Simulation summary

Task: estimate the LDA result for tetragonal BaO$_3$Ti (remark: without LO-TO splitting).
Answer: highest optical phonon frequency at Γ 499 cm^-1
In the lab, BaO3Ti (P4mm) shows a highest zone-centre phonon of 520 cm⁻¹ (tetragonal perovskite, powder, 300 K, Raman spectroscopy).

Task: estimate the EAM (force field) result for Ag$_3$Au in No. 65 (+3% uniaxial deformation along [001], cell otherwise fixed).
Answer: energy difference ΔE with respect to the unstrained lattice 7.185 meV/atom and tension-positive uniaxial stress 4.226 GPa